When rutile VO2 [P42/mnm] is calculated with DFT (PBE), the volume is 10.0 Å³/atom. Measurements on VO2 (P42/mnm) find a volume of 9.77 Å³/atom (diffraction).
We ran PBE+D3 on Lu2GaAlO6 [C2/m] and found that its volume is 11.2 Å³/atom.